First-principles data

## Li2Al2Te3Se [C2]
PET-OMAD-S (machine-learned potential) results
mean atomic volume: 27.7 Å3/atom

## RuNiCuAl2 [I4mm], +2.4% [110] uniaxial strain
r²SCAN results
mean atomic volume: 12.5 Å3/atom

## YCuZn5 [P4/mmm]
r²SCAN+rVV10+SOC results
mean atomic volume: 16.9 Å3/atom

## CsRbH2Se2 [P1]
HSE06 results
mean atomic volume: 32.8 Å3/atom

## NaClF [I4/mmm]
BLYP results
mean atomic volume: 18.7 Å3/atom

## CoAu5 [Cmmm]
EAM (force field) results
remark: not the ground state
mean atomic volume: 16.0 Å3/atom

## RbSbF6 [R-3]
BLYP results
remark: doubtful: it relaxed to a cell whose proportions differ from the given one's by over 8%
mean atomic volume: 22.0 Å3/atom

## La3As2S [P-3m1]
MACE-MPA-0 (machine-learned potential) results
mean atomic volume: 28.2 Å3/atom

## SiSeS [I212121]
r²SCAN results
mean atomic volume: 24.4 Å3/atom

## CsN3 [R-3m]
HSE06 results
mean atomic volume: 28.2 Å3/atom

## K2InBiI5Br [P1]
HSE06 results
mean atomic volume: 46.8 Å3/atom

## Y2Hf2Ru3Ir [I4mm]
MACE-MPA-0 (machine-learned potential) results
mean atomic volume: 18.5 Å3/atom

## NiSn [P63/mmc], +0.75% uniaxial strain along [0001]
PBEsol results
mean atomic volume: 16.8 Å3/atom
lab value: unstrained NiSn (P63/mmc): volume 18.18 Å³/atom (diffraction)

## SnGe3Si6 [I-4m2], -3% uniaxial strain along [110]
r²SCAN results
mean atomic volume: 21.9 Å3/atom

## W2Co3Al [Cmmm], biaxial ε∥ = -1.2%, (001) plane
EAM (force field) results
remark: doubtful: it relaxed to a cell whose proportions differ from the given one's by over 8%
mean atomic volume: 13.6 Å3/atom

## CaMgSn [Pnma]
LDA results
mean atomic volume: 25.2 Å3/atom
lab value: volume 26.68 Å³/atom (diffraction)

## ZnCd2STe2 [C222]
HSE06 results
mean atomic volume: 26.5 Å3/atom

## BaCaIr2Ge6 [Amm2], at a pressure of 12 GPa
MACE-MPA-0 (machine-learned potential) results
mean atomic volume: 18.8 Å3/atom

## ZnVO3 [Cmcm]
HSE06 results
mean atomic volume: 13.9 Å3/atom

## delafossite AgInO2 [R-3m], -2.4% [1-100] uniaxial strain
HSE06 results
mean atomic volume: 14.6 Å3/atom
lab value: unstrained AgInO2 (R-3m): volume 14.63 Å³/atom (diffraction)

## La3As2Te [Immm]
SevenNet-0 (machine-learned potential) results
mean atomic volume: 31.0 Å3/atom

## Rb2NaInCl4 [P2/m]
PET-MAD-S 1.6 (machine-learned potential) results
mean atomic volume: 31.5 Å3/atom

## ZnO [P3m1]
rigid-ion Morse (force field) results
mean atomic volume: 11.7 Å3/atom
lab value: ZnO (P63mc): volume 11.90 Å³/atom (298 K, diffraction)

## Nb2Ta [C2/m]
rev-vdW-DF2 results
mean atomic volume: 17.9 Å3/atom

## Mg2Pt2Ga [C2/m]
HSE06 results
mean atomic volume: 17.4 Å3/atom

## InAl2NAs2 [I-4m2], +1% biaxial strain in the (001) plane
SCAN+rVV10 results
mean atomic volume: 19.0 Å3/atom

## Pb2Sn2HgSe5 [Cm]
rev-vdW-DF2 results
mean atomic volume: 29.2 Å3/atom

## La4Pd2Zn2BC [I4/mmm], -1.2% [100] uniaxial strain
r²SCAN+SOC results
mean atomic volume: 23.3 Å3/atom

## NiAu2CuSn2 [Immm], at a pressure of 4 GPa
HSE06 results
mean atomic volume: 17.1 Å3/atom

## AlP [P42/mnm], biaxial ε∥ = +3%, (100) plane
PET-OMat-S+D3(BJ) (machine-learned potential) results
mean atomic volume: 21.5 Å3/atom

## TaNb3S8 [C2/m]
rVV10 results
mean atomic volume: 19.9 Å3/atom

## Fe2Co [I4/mmm], at a pressure of 16 GPa
MEAM (force field) results
mean atomic volume: 10.9 Å3/atom